Compound; Symmetry; Case; Theory; Remark; Result; measured
orthorhombic cesium lead iodide; #63; -; DFT-r2SCAN; -; "density 5.092 g/cm³; mean distance to the nearest neighbour 3.375 Å; lattice constant a 4.783 Å; lattice constant b 15.84 Å; lattice constant c 12.41 Å; mean distance from the Cs site to its 8 nearest neighbours 3.959 Å"; -
hexagonal SrPtAu4; #187; -; SevenNet-l3i5 (machine-learned potential); -; "shear modulus (Hill average) 30.31 GPa; Young's modulus (Hill average) 82.94 GPa; elastic constant C11 129.6 GPa; elastic constant C12 76.45 GPa; elastic constant C13 91.95 GPa; elastic constant C33 190.2 GPa"; -
triclinic C17H13F3O5S; #2; -; DD-r2SCANH; -; theoretical smallest direct gap 3.785 eV; -
hexagonal Sr2CoCuP2; #187; -; DFT-HSE06; -; volume 20.1 Å³/atom; -
Ti2Fe2RhNiAl2; P-4m2; -; PET-OMat-S (machine-learned potential); -; "shear modulus (Hill average) 90.72 GPa; Young's modulus (Hill average) 233.1 GPa; elastic constant C11 312.1 GPa; elastic constant C12 100.0 GPa; elastic constant C13 126.5 GPa; elastic constant C33 291.0 GPa"; -
cubic TaPt3; #221; +2% biaxial (110) strain at constant perpendicular cell length; optB88-vdW; -; "density of states within about 0.2 eV of the Fermi level 1.379 states/eV per atom; mean Fermi velocity 2.351 10⁵ m/s"; -
triclinic C5H10N10S2; #2; -; HSE06+D3(BJ); -; electron effective mass 2.81 m_e; -
C2H6Cl5TaTe; Cmc21; -; r2SCAN+D3(BJ); -; formation energy -0.75 eV/atom; -
rhombohedral Mg3HgZnS5; #160; fixed Cd3HgZnS5 cell; DFT-PBEsol; -; theoretical band gap 1.04 eV; -
orthorhombic Nb2Cu5Al; #47; fixed Nb2Ru5Al cell; DFT-r2SCAN; -; density of states within about 0.2 eV of the Fermi level 1.066 states/eV per atom; -
Sc2Ti2O7; Fd-3m; at 8 GPa; OFR2; -; theoretical band gap 2.38 eV; -
tetragonal HfTa2Mn3; #139; I4/mmm ordered phase, 56% dissimilar pairs; DFT-r2SCAN; -; "spin polarisation near the Fermi level -28.57 %; largest spin moment on one atom 0.315 μB"; -
tetragonal Al2GaN2As; #107; -; DFT-PBEsol; -; formation energy -0.28 eV/atom; -
orthorhombic Pb2Hg2S3Te; #47; -; DFT-r2SCAN; -; volume 25.7 Å³/atom; -
monoclinic Ca2NiI; #11; -; DFT-PBEsol; -; volume 27.0 Å³/atom; -
orthorhombic LaIrGaSi; #63; -; DFT-r2SCAN; -; volume 20.3 Å³/atom; -
cubic KBaAs; #216; fixed KBaSb cell; DFT (LDA); -; theoretical smallest direct gap 1.233 eV; -
orthorhombic Ti2VPt; #40; -; DFT-HSE06; -; density of states within about 0.2 eV of the Fermi level 0.593 states/eV per atom; -
monoclinic Pt2NiCu3; #12; -; DFT-PBEsol; without LO-TO splitting; highest zone-center phonon 261 cm-1; -
triclinic C16H11N3; #2; P = 2 GPa; HSE06+D3; -; "lattice constant a 8.201 Å; lattice constant b 8.309 Å; lattice constant c 8.604 Å; density 1.568 g/cm³; mean distance to the nearest neighbour 1.157 Å; shortest distance from H to its first shell of neighbours 1.076 Å"; -
Ac2O3; P-3m1; -2% biaxial strain in the (0001) plane; DFT-r2SCAN; -; volume 18.0 Å³/atom; unstrained Ac2O3 (P-3m1): volume 18.16 Å³/atom (diffraction)
Pb7Bi2; P-31m; -; DFT-HSE06; doubtful: it includes the strain energy of another functional's geometry; formation energy 0.04 eV/atom; -
rhombohedral Ag2SnCl6; #148; -; mTASK; doubtful; hole mass (harmonic mean over directions) 3.198 m_e; -
orthorhombic Ru2Ni; #63; -; DFT-HSE06; without LO-TO splitting; highest zone-center phonon 246 cm-1; -
rhombohedral In4BNP4; #160; -; MACE-MPA-0 (machine-learned potential); -; formation energy 0.10 eV/atom; -
tetragonal Ta2W2Co; #139; -; PBEsol+DMFT; not the ground state; "largest lasting moment of a d shell in the paramagnet 0.755 μB; largest instantaneous moment of a d shell 1.589 μB; mass enhancement of the quasiparticles 1.657"; -
fergusonite yttrium niobate; #15; ε_biax = -1.5% in the (010) plane; DFT-r2SCAN; -; "energy relative to the unstrained cell 6.638 meV/atom; mean in-plane stress, positive in tension -5.533 GPa"; -
tetragonal CuPS3; #136; P = 1 GPa; SevenNet-l3i5 (machine-learned potential); -; volume 21.0 Å³/atom; -
monoclinic tristrontium tungstate; #12; -; evGW@r2SCAN; -; "onset of strong absorption (10 per μm) 6.060 eV; reflectance at 589 nm 10.08 %; refractive index at 589 nm 1.931; extinction coefficient at 589 nm 0.000; refractive index at 193 nm 2.827; extinction coefficient at 193 nm 0.596"; -
Ru7Pt; P-6m2; -; DFT-PBEsol; -; density of states within about 0.2 eV of the Fermi level 0.843 states/eV per atom; -
MgCdHg2S4; R3m; -; PET-MAD-S 1.6+D3(BJ) (machine-learned potential); -; volume 24.7 Å³/atom; -
MgZnPb4Sn2Se4S4; Pm; -; DFT-PBEsol; -; "lattice constant a 7.153 Å; lattice constant b 4.094 Å; lattice constant c 13.67 Å; density 6.775 g/cm³; mean distance to the nearest neighbour 2.703 Å; β of the conventional cell 101.5 °"; -